Within DFT (PBE), CoPtSSe (P-6m2) (remark: not the ground state) is found to have a theoretical density of 9.482 g/cc, a mean nearest-neighbour (NN) spacing of 2.498 Å, an a-axis length of 3.676 Å, a c of 21.85 Å and an average of the 8 shortest interatomic distances from the Pt site of 2.668 Å.
Within DFT (PBEsol), Ta₂Sc₃ (#156) is found to have a theoretical density of 8.093 g/cc, a mean nearest-neighbour (NN) spacing of 3.014 Å, an a-axis length of 3.048 Å, a c of 25.33 Å and an average of the 12 shortest interatomic distances from the Sc site of 3.090 Å.
Within DFT (PBEsol), Sc5YN6 (P2/m) is found to have a theoretical density of 4.715 g/cc, a mean nearest-neighbour (NN) spacing of 2.237 Å, an a-axis length of 5.559 Å, a lattice parameter b of 3.208 Å, a c of 7.855 Å and an angle β between the conventional lattice vectors a and c of 90.02 deg.
ordered PbTe₀.₅S₀.₅ (#115) was studied in DFT (PBE), where its theoretical density equals 5.634 g/cc, its mean nearest-neighbour (NN) spacing equals 2.954 Å, its a-axis length equals 4.946 Å, its c equals 6.917 Å and its average of the 4 shortest interatomic distances from the Pb site equals 3.024 Å.
RuScLa₂O₆ (#123) was studied in DFT (PBEsol), where its theoretical density equals 6.889 g/cc, its mean nearest-neighbour (NN) spacing equals 2.140 Å, its a-axis length equals 3.967 Å, its c equals 7.965 Å and its average of the 6 shortest interatomic distances from the Ru site equals 1.977 Å.
Ti4SSe6Te (P3m1) was studied in PBE+D3(BJ), where its theoretical density equals 5.487 g/cc, its mean nearest-neighbour (NN) spacing equals 2.535 Å, its a-axis length equals 3.489 Å, its c equals 23.68 Å and its average of the 6 shortest interatomic distances from the Ti site equals 2.552 Å.
Na2GeS3 (Cmc21) was studied in DFT (r2SCAN), where its theoretical density equals 2.393 g/cc, its mean nearest-neighbour (NN) spacing equals 2.389 Å, its a-axis length equals 13.15 Å, its lattice parameter b equals 7.732 Å, its c equals 5.864 Å and its average of the 4 shortest interatomic distances from the Na site equals 2.813 Å. In experiments on Na2GeS3 (monoclinic, P21/c), the density is 2.51 g/cm³.
Within DFT (PBEsol), HfSi₄C₅ (#160) is found to have a theoretical density of 5.141 g/cc, a mean nearest-neighbour (NN) spacing of 1.912 Å, an a-axis length of 3.153 Å, a c of 39.49 Å and an average of the 4 shortest interatomic distances from the Hf site of 2.100 Å.
Within DFT (PBE), TeMoO₆ (#25) is found to have a theoretical density of 4.712 g/cc, a mean nearest-neighbour (NN) spacing of 1.865 Å, an a-axis length of 3.809 Å, a lattice parameter b of 7.606 Å, a c of 3.888 Å and an average of the 5 shortest interatomic distances from the Te site of 1.918 Å.
Within DFT (r2SCAN), HgY (#221) ((001) plane strained biaxially by +2%) is found to have a theoretical density of 9.282 g/cc, a mean nearest-neighbour (NN) spacing of 3.229 Å, a shortest Y–neighbor distance in the first coordination shell of 3.229 Å, a longest Y bond length in the first coordination shell of 3.229 Å and an εzz (z normal to the (001) plane) of -2.228 %.
Within PBE+D3(BJ), Ga4S3Se3 (P2/m) is found to have a theoretical density of 4.964 g/cc, a mean nearest-neighbour (NN) spacing of 2.451 Å, an a-axis length of 6.284 Å, a lattice parameter b of 3.620 Å, a c of 8.999 Å and an angle β between the conventional lattice vectors a and c of 90.29 deg.
ordered SnSe₀.₅Te₀.₅ (#166) was studied in DFT (PBE), where its theoretical density equals 6.088 g/cc, its mean nearest-neighbour (NN) spacing equals 3.084 Å, its a-axis length equals 4.411 Å, its c equals 21.56 Å and its average of the 6 shortest interatomic distances from the Sn site equals 3.118 Å.
matlockite-type BaFCl (#129) was studied in DFT (PBE), where its theoretical density equals 4.367 g/cc, its mean nearest-neighbour (NN) spacing equals 2.876 Å, its a-axis length equals 4.452 Å, its c equals 7.357 Å and its average of the 4 shortest interatomic distances from the Ba site equals 2.689 Å. In experiments on BaFCl (P4/nmm), the density is 4.51 g/cm³ (tetragonal, 291 K) and a = 4.416, c = 7.248 Å (diffraction).
BiAgAuPd (#166) was studied in DFT (PBE), where its theoretical density equals 13.00 g/cc, its mean nearest-neighbour (NN) spacing equals 2.935 Å, its a-axis length equals 4.806 Å, its c equals 23.77 Å and its average of the 8 shortest interatomic distances from the Bi site equals 2.952 Å.
Heusler Ni₂MnGe was studied in DFT (PBEsol), where its theoretical density equals 8.711 g/cc, its mean nearest-neighbour (NN) spacing equals 2.475 Å, its a-axis length equals 5.716 Å and its average of the 8 shortest interatomic distances from the Ge site equals 2.475 Å. In experiments on Ni2MnGe (Fm-3m), a = 5.822 Å (L2_1 Heusler, cubic, 300 K, x-ray diffraction).
Within DFT (PBE), In2O3 (C2/m) is found to have a theoretical density of 6.383 g/cc. In experiments on In2O3 (D5_3, Ia-3), the density is 7.179 g/cm³.
ordered Ti₀.₅Hf₀.₅ (#166) was studied in DFT (PBEsol), where its theoretical density equals 9.761 g/cc, its mean nearest-neighbour (NN) spacing equals 2.993 Å, its a-axis length equals 3.024 Å, its c equals 14.58 Å and its shortest Ti nearest-neighbor distance equals 2.993 Å.
SrBaF₂Br₂ (#166) was studied in DFT (PBEsol), where its theoretical density equals 4.183 g/cc, its mean nearest-neighbour (NN) spacing equals 2.839 Å, its a-axis length equals 4.245 Å, its c equals 32.27 Å and its average of the 7 shortest interatomic distances from the Br site equals 3.391 Å.
Within DFT (PBEsol), ordered Cd₀.₅Zn₀.₅Se (#115) is found to have a theoretical density of 5.534 g/cc, a mean nearest-neighbour (NN) spacing of 2.501 Å, an a-axis length of 4.125 Å, a c of 5.919 Å and a shortest Cd nearest-neighbor distance of 2.622 Å.
MoHfN₂F₂ (#115) was studied in DFT (PBEsol), where its theoretical density equals 8.745 g/cc, its mean nearest-neighbour (NN) spacing equals 2.151 Å, its a-axis length equals 3.579 Å, its c equals 5.046 Å and its average of the 8 shortest interatomic distances from the Mo site equals 2.181 Å.
SnRh (#194) was studied in DFT (PBE), where its theoretical density equals 9.409 g/cc, its mean nearest-neighbour (NN) spacing equals 2.701 Å, its a-axis length equals 3.954 Å, its c equals 5.776 Å and its average of the 8 shortest interatomic distances from the Rh site equals 2.748 Å.
Within DFT (PBEsol), Zr₂W₃Hf₃C₄ (#156) is found to have a theoretical density of 12.55 g/cc, a mean nearest-neighbour (NN) spacing of 2.338 Å, an a-axis length of 3.143 Å, a c of 20.37 Å and an average of the 12 shortest interatomic distances from the Zr site of 3.169 Å.
sodium antimonate (NaSbO₃) (#161) was studied in DFT-LDA, where its theoretical density equals 5.704 g/cc and its a-axis length equals 5.419 Å. In the lab, NaSbO3 (brizziite, R-3) shows a density of 4.82 g/cm³ (specific gravity).
Within DFT (PBEsol), Sn2HfTiO6 (Amm2) is found to have a theoretical density of 6.991 g/cc, a mean nearest-neighbour (NN) spacing of 1.969 Å, an a-axis length of 7.823 Å, a lattice parameter b of 5.735 Å, a c of 5.927 Å and an average of the 5 shortest interatomic distances from the Sn site of 2.448 Å.
ordered In₀.₅Sc₀.₅N (#160) was studied in DFT (PBEsol), where its theoretical density equals 5.256 g/cc, its mean nearest-neighbour (NN) spacing equals 2.105 Å, its a-axis length equals 3.489 Å, its c equals 16.88 Å and its average of the 4 shortest interatomic distances from the Sc site equals 2.099 Å.
lead metastannate (PbSnO₃) (#87) was studied in DFT (PBE), where its theoretical density equals 6.899 g/cc, its mean nearest-neighbour (NN) spacing equals 2.062 Å, its a-axis length equals 13.53 Å, its c equals 3.936 Å and its average of the 4 shortest interatomic distances from the Sn site equals 2.042 Å. Measurements on PbSnO3 (phase not stated) find a density of 8.1 g/cm³.
Within DFT (PBEsol), ZrNbGe₂O₈ (#115) is found to have a theoretical density of 6.018 g/cc, a mean nearest-neighbour (NN) spacing of 1.947 Å, an a-axis length of 3.460 Å, a c of 10.54 Å and an average of the 4 shortest interatomic distances from the Ge site of 1.947 Å.
Heusler SnAg₂Li was studied in DFT (PBEsol), where its theoretical density equals 8.064 g/cc, its mean nearest-neighbour (NN) spacing equals 2.837 Å, its a-axis length equals 6.551 Å and its average of the 8 shortest interatomic distances from the Ag site equals 2.837 Å. In experiments on it, a = 6.592 Å (X-ray diffraction).
BiSb3Si4O14 (R-3m) was studied in DFT (PBE), where its theoretical density equals 6.326 g/cc, its mean nearest-neighbour (NN) spacing equals 1.929 Å, its a-axis length equals 6.976 Å, its c equals 17.01 Å and its average of the 6 shortest interatomic distances from the Si site equals 1.858 Å.
Hf₂ZrSiO₈ (#6) was studied in DFT (r2SCAN), where its theoretical density equals 7.361 g/cc, its mean nearest-neighbour (NN) spacing equals 1.949 Å, its a-axis length equals 4.654 Å, its lattice parameter b equals 3.124 Å, its c equals 9.380 Å and its angle β between the conventional lattice vectors a and c equals 91.53 deg.
Y2O3 (P21/m) was studied in DFT (PBE), where its theoretical density equals 5.384 g/cc, its mean nearest-neighbour (NN) spacing equals 2.262 Å, its a-axis length equals 9.160 Å, its lattice parameter b equals 3.405 Å, its c equals 9.317 Å and its angle β between the conventional lattice vectors a and c equals 106.5 deg. Measurements on Y2O3 (Ia-3) find a density of 5.01 g/cm³ (theoretical density).
ordered Hf₀.₄Zr₀.₆S₂ (#166) was studied in DFT (PBE), where its theoretical density equals 5.191 g/cc, its mean nearest-neighbour (NN) spacing equals 2.689 Å, its a-axis length equals 4.430 Å, its c equals 53.71 Å and its average of the 4 shortest interatomic distances from the S site equals 2.704 Å.